{"formula": "MgCd2S3", "sg": "Immm", "case": "+1.5% shear strain between [010] and [001]", "xc": "PET-OMat-S (machine-learned potential)", "energy relative to the unstrained cell [meV/atom]": 0.507, "shear stress [GPa]": 0.538}
{"formula": "CdSiP2", "sg": "I-42d", "xc": "PET-OMat-S (machine-learned potential)", "volume [Å³ per atom]": 21.7}
{"formula": "ordered Mg0.5Hg0.5SnSe2", "sg": "P2/m", "xc": "DFT (PBEsol)", "energy of formation [eV per atom]": -0.53}
{"formula": "ZrVP", "sg": "I4/mmm", "xc": "SevenNet-l3i5 (machine-learned potential)", "bulk modulus [GPa]": 181}
{"formula": "RhAl3", "sg": "Cmcm", "xc": "r2SCAN meta-GGA", "density of states within about 0.2 eV of the Fermi level [states/eV per atom]": 0.347, "shear modulus (Hill average) [GPa]": 67.38, "Young's modulus (Hill average) [GPa]": 175.0, "Poisson's ratio (Hill average)": 0.299, "longitudinal speed of sound in a polycrystal [km/s]": 6.658, "transverse speed of sound in a polycrystal [km/s]": 3.567}
{"formula": "Fr2AgGaF6", "sg": "Fm-3m", "case": "-1.5% biaxial strain in the (111) plane", "xc": "r2SCAN meta-GGA", "remark": "without LO-TO splitting", "top optical phonon [cm⁻¹]": 506}
{"formula": "ordered BeCd0.5Zn1.5Te3", "sg": "P3m1", "xc": "r2SCAN meta-GGA", "remark": "without LO-TO splitting", "top optical phonon [cm⁻¹]": 479}
{"formula": "omega-phase niobium metal", "case": "-1.5% uniaxial strain along [1-100]", "xc": "PET-OMAD-S (machine-learned potential)", "remark": "without LO-TO splitting", "top optical phonon [cm⁻¹]": 177}
{"formula": "CsYSe2", "sg": "P-3m1", "xc": "SCAN", "remark": "doubtful: it includes the strain energy of another functional's geometry", "energy of formation [eV per atom]": -1.97}
{"formula": "AuGaO2", "sg": "R-3m", "case": "at 15 GPa", "xc": "DFT-LDA", "remark": "doubtful: the gap is so narrow that the bands may be crossed or inverted", "calculated smallest direct gap [eV]": 1.643}
{"formula": "Ra3BaO4", "sg": "Cmmm", "xc": "DFT (PBEsol)", "volume [Å³ per atom]": 22.3}
{"formula": "cubic perovskite BaMoO3", "sg": "Pm-3m", "case": "-2% uniaxial strain along [111]", "xc": "r2SCAN meta-GGA", "lowest optical phonon at the zone centre (negative if imaginary) [cm⁻¹]": 141.5}
{"formula": "ZrHf2S2Se4", "sg": "P3m1", "xc": "DFT-LDA", "volume [Å³ per atom]": 22.6}
{"formula": "NiAs-type PtSn", "sg": "P63/mmc", "case": "-1.5% biaxial strain in the (0001) plane", "xc": "revTPSS", "density of states within about 0.2 eV of the Fermi level [states/eV per atom]": 0.352, "mean Fermi velocity [10⁵ m/s]": 9.884, "energy relative to the unstrained cell [meV/atom]": 7.940, "mean in-plane stress, positive in tension [GPa]": -4.284}
{"formula": "ordered Cs0.5Rb0.5CaAs", "sg": "P4mm", "xc": "DFT-LDA", "mean electron mass [electron masses]": 0.23}
{"formula": "VSnO4", "sg": "I41md", "xc": "DFT (PBEsol)", "net moment [μB per atom]": 0.17}
{"formula": "ordered Ba0.5Sr0.5In0.25Ga0.75Al", "sg": "I4mm", "xc": "SG4", "volume [Å³ per atom]": 26.5}
{"formula": "LaScSi", "sg": "I4/mmm", "xc": "r2SCAN meta-GGA", "elastic constant C33 [GPa]": 126.9, "elastic constant C44 [GPa]": 14.35, "Poisson's ratio (Hill average)": 0.309, "longitudinal speed of sound in a polycrystal [km/s]": 4.680, "transverse speed of sound in a polycrystal [km/s]": 2.462, "elastic Debye temperature [K]": 278.4}
{"formula": "SrCl4", "sg": "P-1", "xc": "HLE16", "calculated smallest direct gap [eV]": 2.817}
{"formula": "Ba2MgS2BrCl", "sg": "I4mm", "xc": "rev-vdW-DF2", "remark": "doubtful: the cell isn't fully relaxed", "volume [Å³ per atom]": 29.2}
{"formula": "Ta4GeSi7", "sg": "P4mm", "xc": "MACE-MPA-0 (machine-learned potential)", "bulk modulus [GPa]": 175}
{"formula": "LaAgSSe", "sg": "R-3m", "xc": "HSE06 hybrid DFT", "volume [Å³ per atom]": 25.6}
{"formula": "Nb2CuCS2", "sg": "P3m1", "case": "-1.5% biaxial strain in the (11-20) plane", "xc": "DFT-LDA", "density of states within about 0.2 eV of the Fermi level [states/eV per atom]": 0.271}
{"formula": "orthorhombic tridymite (silicon dioxide)", "sg": "C2221", "case": "+2% biaxial strain in the (100) plane", "xc": "HSE06 hybrid DFT", "volume [Å³ per atom]": 16.3, "experiment": "unstrained SiO2 (C2221): volume 15.08 Å³/atom (diffraction)"}
{"formula": "PbO2 (lead(IV) oxide)", "sg": "I4/m", "case": "-4.5% uniaxial strain along [110], other dimensions held", "xc": "r2SCAN meta-GGA", "lowest optical phonon at the zone centre (negative if imaginary) [cm⁻¹]": 43.11}
{"formula": "TaNb5", "sg": "Cmmm", "xc": "DFT (PBEsol)", "bulk modulus [GPa]": 187}
{"formula": "SnGeSi4", "sg": "P3m1", "xc": "HISS", "calculated band gap [eV]": 0.87}
{"formula": "La2CdCu", "sg": "Amm2", "xc": "HSE06 hybrid DFT", "density of states within about 0.2 eV of the Fermi level [states/eV per atom]": 0.654, "mean Fermi velocity [10⁵ m/s]": 3.329}
{"formula": "Ga3AlBN5", "sg": "R3m", "xc": "DFT (PBEsol)", "calculated smallest direct gap [eV]": 2.410}
{"formula": "TiPt4Al", "sg": "Cmmm", "case": "+3% biaxial strain in the (001) plane", "xc": "PET-MAD-S 1.6 (machine-learned potential)", "energy relative to the unstrained cell [meV/atom]": 16.39, "mean in-plane stress, positive in tension [GPa]": 5.549}
{"formula": "MgCu2Ga", "sg": "P4/mmm", "case": "+2.4% shear strain between [100] and [001]", "xc": "r2SCAN meta-GGA", "mean distance to the nearest neighbour [Å]": 2.610, "shortest distance from Ga to its first shell of neighbours [Å]": 2.610, "longest distance from Ga to its first shell of neighbours [Å]": 2.879}
{"formula": "RbKHgO2", "sg": "I4mm", "xc": "DFT (PBEsol)", "volume [Å³ per atom]": 22.7}